Calculations on CaFeGaO4 [No. 63] with HSE06 yield a theoretical widest gap near the Fermi level of 4.129 eV, a theoretical gap between filled and empty levels of 4.129 eV and a largest spin moment on one atom of 3.963 μB.
With HSE06, we obtain for a Rh substitutional on Zn in ZnTe [No. 181] (1 in 12) (remark: doubtful: a hybrid seldom loses a moment, so this one has probably kept a false state from its start) a theoretical widest gap near the Fermi level of 0.333 eV, a theoretical gap between filled and empty levels of 0.000 eV, a net spin moment of the cell of 0.000 μB and a largest spin moment on one atom of 0.000 μB. Measurements on undoped ZnTe (cubic, F-43m) find a band gap of 2.2 eV (298 K).
With PBEsol, we obtain for Sr-åkermanite (Sr2MgSi2O7) [P-421m] a volume of 13.8 Å³ per atom. When Sr2MgSi2O7 (P-421m) is measured, the volume is 13.81 Å³/atom (293 K, diffraction).
With HISS, we obtain for a neutral In vacancy (site 4 of 5) in In5GaP6 [No. 8] (36-atom cell) (remark: doubtful: the moment doesn't fit the electron count, so bands are partly filled on this k-mesh) a theoretical widest gap near the Fermi level of 0.570 eV, a theoretical gap between filled and empty levels of 0.000 eV, a net spin moment of the cell of 2 μB and a largest spin moment on one atom of 0.522 μB.
Calculations on a film with its surfaces parallel to the (001) planes of Rh2B (about 8 Å thick, with Au for the outermost Rh) with r2SCAN yield a work function of 5.06 eV.
Calculations on Mo substituting for In in phi-AgIn2 [I4/mcm] (1 in 16) with r2SCAN yield a spin polarisation near the Fermi level of -3.57 %.
With r2SCAN, we obtain for a neutral Ga vacancy in La2PtGa [P21/m] (32-atom cell) a density of states within about 0.4 eV of the Fermi level of 0.853 states/eV per atom.
With rVV10, we obtain for TiS2I2 [No. 12] a theoretical gap between filled and empty levels of 0.559 eV.
With r2SCAN+rVV10, we obtain for a neutral Pb antisite on the Te site (site 3 of 4) in Pb5SnS2Te4 [No. 6] (24-atom cell, from the pure elements) a defect formation energy of 2.48 eV.
With MVS, we obtain for CaPtAs (11-20) [No. 187] (10.5 Å film) a density of states within about 0.2 eV of the Fermi level of 0.332 states/eV per atom.
Calculations on a neutral Pd vacancy in Pd3Bi2S2 [No. 199] (28-atom cell, from the pure elements) with PBEsol yield a defect formation energy of 1.06 eV.
Calculations on a neutral native Ti interstitial in MnTiF6 [No. 148] (32-atom cell) with r2SCAN yield a largest shift of a host atom of 0.230 Å.